DFT results

Q: What does a hybrid's calculation of manganese's light (HSE06 ΔSCF on r²SCAN+U's structure, scaled to measurement) give for HgMg₂S₂Br₂ (C2/m)?
A: The energy of Mn²⁺'s emission is 1.7 eV.

Task: estimate the r²SCAN result for Ga₆Fe₆Mn (Immm).
Answer: density 7.53 g/cm³, energy above competing phases -11 meV/atom, cohesive energy 3.86 eV/atom and states at Fermi level 0.33 per eV per atom

Task: estimate the HSE06 with spin-orbit coupling where it matters, over all directions result for Ga₂ZnMg₂BaGe₂O₁₀F₂ (C2) (carriers: electrons).
Answer: electron effective mass 0.41 electron masses

Q: What does RPBE give for a (010)-oriented CoCaSi₂ surface (Pbcm)?
A: The adsorption energy of N by RPBE is -1.10 eV.